Calculated properties

PtCu4(001) slab (Immm), 19.5 Å film; r²SCAN; density of states within about 0.2 eV of the Fermi level 0.362 states/eV per atom
ZrCuSiAs (P4/nmm); GGA-PBEsol; density of states within about 0.4 eV of the Fermi level 0.208 states/eV per atom
ordered In0.25Ga0.75As0.5Sb0.5 (P3m1); PET-MAD-S 1.6 (machine-learned potential); formation energy -0.25 eV per atom
ZrVCoSi2 (I-4m2); PET-OMat-S (machine-learned potential); elastic constant C44 40.15 GPa; Poisson's ratio (Hill average) 0.388
InGaZnO4 (R3m), Si substituting for Ga, 1 in 4; MACE-MPA-0 (machine-learned potential); substitution energy -1.40 eV
ordered Hf0.5Zr0.5SSe (C2/m), two-dimensional structure, 2 layers; PBE+D3(BJ); electron affinity 5.31 eV
ScCrO3 (R3c); DFT-LDA; largest spin moment on one atom 2.966 μB; vs measured: ScCrO3 (Pnma): ordered moment = 2.7 μB (for Cr, 1.5 K, neutron powder diffraction)
Li3Sb (Pm-3m); DFT-LDA; density of states within about 0.2 eV of the Fermi level 0.451 states/eV per atom